Simulation summary

## BaZnTe₂O₇ in Ama2, at 5 GPa
BEEF-vdW results
atomic volume: 14.0 Å^3/atom
observed: BaZnTe2O7 (Ama2) at ambient pressure: volume = 14.12 Å³/atom (296 K, diffraction)